First-principles data

DFT-PBE run on TeMoN3F3 (Cm) finished: atomic volume = 25.8 Å³ per atom
PBE+D3(BJ) run on CuCs3O (P6_3/mmc), +1% axial strain in the [1-100] direction finished: atomic volume = 37.5 Å³ per atom
DFT-r2SCAN run on Cs2AgSbBr6 double perovskite (Fm-3m), -2% biaxial strain in the (001) plane finished: atomic volume = 34.6 Å³ per atom
DFT-PBE run on Cu3AgCo4 (I4/mmm), +2.4% axial strain in the [001] direction finished: atomic volume = 12.3 Å³ per atom
SCAN run on CuAu-ordered Ga0.5Al0.5As, ε_biax = +2% in the (001) plane finished: atomic volume = 23.3 Å³ per atom
DFT-PBEsol run on C14 Laves phase CaLi2 (P63/mmc) finished: atomic volume = 27.1 Å³ per atom; vs experiment: volume = 28.97 Å³/atom (diffraction)
PET-OMat-S (machine-learned potential) run on Pd2EuGe2 (P4/nmm), ε_biax = +1.5% in the (110) plane finished: atomic volume = 19.8 Å³ per atom
GFN1-xTB (tight binding) run on WMo3S8 (Pmm2) (remark: doubtful: it relaxed to a cell whose proportions differ from the given one's by over 8%) finished: atomic volume = 17.6 Å³ per atom
PBE+D3(BJ) run on AuSbAsCl (P3m1), at 6 gigapascals finished: atomic volume = 20.7 Å³ per atom
DFT-r2SCAN run on Sb (I4_1/amd) finished: atomic volume = 29.1 Å³ per atom; vs experiment: Sb (R-3m): volume = 30.14 Å³/atom (diffraction)
DFT-PBE run on Cd2AsCl (R-3m), at 4 gigapascals finished: atomic volume = 22.8 Å³ per atom
MACE-MPA-0 (machine-learned potential) run on YScNb2O8 (P1), -1.5% uniaxial strain along [010] finished: atomic volume = 11.9 Å³ per atom
DFT-PBE run on SnAl (Pm-3m) finished: atomic volume = 22.7 Å³ per atom
DFT-PBEsol run on ordered MnS0.5Te0.5 (R-3m), -1.2% axial strain in the [0001] direction finished: atomic volume = 17.9 Å³ per atom
MACE-MPA-0 (machine-learned potential) run on ordered CuIn0.5Ga0.5O2 (P-3m1), -1.2% axial strain in the [1-100] direction finished: atomic volume = 12.9 Å³ per atom
SevenNet-0 (machine-learned potential) run on TaAlSe4 (I4_1md) finished: atomic volume = 23.9 Å³ per atom